ZrTi2Mn (space group P4/mmm)
functional: TASK
density of states within about 0.2 eV of the Fermi level: 0.960 states/eV per atom
mean Fermi velocity: 2.601 10⁵ m/s

Ti4Ru3Cu (space group Pmmm), tantalum substitutional on titanium (next to 4 Cu and 4 Ru), 1/16 substitution
functional: PET-MAD-S 1.6 (machine-learned potential)
substitution energy: 0.76 eV

V2NbTa2C5 (space group R-3m), neutral V-on-Ta antisite, 40-atom cell, from the pure elements
functional: OFR2
remark: doubtful: it includes the strain energy of another functional's geometry
formation energy: 0.23 eV

Ga2STe2 (space group Cm)
functional: HSE06
volume: 29.4 Å³ per atom

TaRu6Ga5 (space group Cmmm)
functional: PET-MAD-S 1.6 (machine-learned potential)
shear modulus (Hill average): 86.48 GPa
Young's modulus (Hill average): 225.2 GPa
Poisson's ratio (Hill average): 0.302
longitudinal speed of sound in a polycrystal: 5.189 km/s
transverse speed of sound in a polycrystal: 2.764 km/s
elastic Debye temperature: 382.5 K

BeHg3Te2S2 (space group Cmm2)
functional: LDA
density of states within about 0.4 eV of the Fermi level: 0.090 states/eV per atom

In8N3As5 (space group I-4m2), neutral nitrogen monovacancy (site 1 of 2), cell size N_atoms = 32
functional: PBEsol
density of states within about 0.4 eV of the Fermi level: 0.345 states/eV per atom

CaCuO2 (space group P4/mmm), Bi substituting for Ca, 1 in 8
functional: r2SCAN
substitution energy: 4.50 eV

kesterite Cu2ZnSnSe4 (space group I-4), Cd substituting for Sn, 1 in 4
functional: r2SCAN
calculated widest gap near the Fermi level: 0.447 eV
calculated gap between filled and empty levels: 0.000 eV
observed: undoped Cu2ZnSnSe4 (I-4): band gap 1.0 eV

B20 nickel monosilicide, cobalt substitutional on nickel, 25% Co-doped
functional: r2SCAN
lattice constant a: 4.434 Å
mean distance from the doped site to its 7 nearest neighbours: 2.366 Å
change in volume per atom: -2.039 %

Y8SnSb3Te4 (space group R-3m)
functional: r²SCAN+rVV10
density of states within about 0.4 eV of the Fermi level: 0.341 states/eV per atom

AuAg (space group Pmma), (100) surface, 11.9 Å film
functional: PBEsol
surface energy: 0.98 J/m²

WAlO4 (space group Cmmm)
functional: vdW-DF-C09
density of states within about 0.4 eV of the Fermi level: 0.197 states/eV per atom

Au4Ag3In2 (space group C2/m), (100) facet, 8.8-Å-thick slab
functional: rev-vdW-DF2
work function: 4.50 eV

La4YSn3 (space group I4/mcm), (101) facet, 8.3-Å-thick slab
functional: PBEsol
density of states within about 0.2 eV of the Fermi level: 1.140 states/eV per atom

HfIrCoIn (space group F-43m), (110) facet, 9.0-Å-thick slab
functional: LDA
work function: 4.49 eV